Calculated properties

* Y3Co3As4 (I-43d): PBE mean atomic volume 18.5 Å³/atom
* ordered AlAs0.75Sb0.25 (Cm), +4.5% biaxial strain in the (010) plane: LDA mean atomic volume 25.4 Å³/atom
* wurtzite ZnTe (P63mc): PBE+D3(BJ) mean atomic volume 28.2 Å³/atom [expt.: volume 27.59 Å³/atom (diffraction)]
* HgGeBi2 (P3m1): PET-MAD-S 1.6 (machine-learned potential) mean atomic volume 35.9 Å³/atom
* Li2MgSi2O6 (R-3): MACE-MPA-0 (machine-learned potential) mean atomic volume 10.7 Å³/atom
* Zn4SnSiO8 (I-4): rigid-ion Morse (force field) mean atomic volume 12.4 Å³/atom
* PbSiGe2 (P3m1), -2.25% uniaxial strain along [11-20]: SevenNet-l3i5 (machine-learned potential) mean atomic volume 27.6 Å³/atom
* L10 AuCu, at 4.5 GPa: WC mean atomic volume 13.9 Å³/atom [expt.: AuCu (P4/mmm) at ambient pressure: volume 14.39 Å³/atom (diffraction)]
* Al2Cu (P-3m1): PBE mean atomic volume 14.8 Å³/atom [expt.: Al2Cu (I4/mcm): volume 14.96 Å³/atom (diffraction)]
* PtS2 (P6_3mc): GFN1-xTB (tight binding) (remark: doubtful: it relaxed to a cell whose proportions differ from the given one's by over 8%) mean atomic volume 16.9 Å³/atom [expt.: PtS2 (P-3m1): volume 18.26 Å³/atom (diffraction)]
* GeSi2 (P3m1): PBEsol mean atomic volume 20.8 Å³/atom
* Pb2FeNbO6 (P4/mmm), -0.5% biaxial strain in the (100) plane: SevenNet-0 (machine-learned potential) mean atomic volume 13.3 Å³/atom
* ordered Ta0.25Nb0.75N (P-6m2), -1.5% uniaxial strain along [0001]: PET-OMAD-S (machine-learned potential) mean atomic volume 10.6 Å³/atom
* ordered Cd0.5Zn0.5S (P3m1): Stillinger-Weber (force field) mean atomic volume 22.2 Å³/atom
* TiSnSi2O8 (P3): PBE mean atomic volume 19.5 Å³/atom
* NaAgNb2O6 (R3): SevenNet-0 (machine-learned potential) mean atomic volume 12.7 Å³/atom